Simulation summary

Calculations on Ni3 Ru1 in No. 139 with DFT-PBEsol yield an electronic DOS in a window of about ±0.2 eV centered on the Fermi energy of 1.548 states/eV per atom, an avg. Fermi velocity vF of 2.133 10⁵ m/s, a Voigt–Reuss–Hill shear modulus of 117.7 GPa, a modulus of elasticity (Hill average) of 307.4 GPa, an elastic stiffness c11 of 363.6 GPa and an elastic stiffness c12 of 219.6 GPa.
Calculations on CaPbF6 in Fm-3m (at 2 GPa) with DFT (r2SCAN) yield a lattice constant a of 8.530 Å, a mass density of 3.867 g cm⁻³, a mean nearest-neighbour distance of 2.074 Å, a d_min(F–first shell) of 2.055 Å, a distance from F to its farthest first-shell neighbor of 2.210 Å and a change in cell volume of -3.168 %. Experiment gives CaPbF6 (Fm-3m) at ambient pressure a = 8.476 Å (diffraction).
Calculations on TaNbCo6 in P4/mmm with hybrid DFT (HSE06) (remark: doubtful: it includes the strain energy of another functional's geometry) yield a heat of formation of 0.27 eV atom⁻¹.
With DFT-PBEsol, we obtain for Cd1 S1 Se1 Zn1 in No. 8 (under biaxial strain of -0.5% in the (001) plane) (remark: without LO-TO splitting) a maximum zone-center phonon frequency (no LO-TO splitting) of 301 cm-1.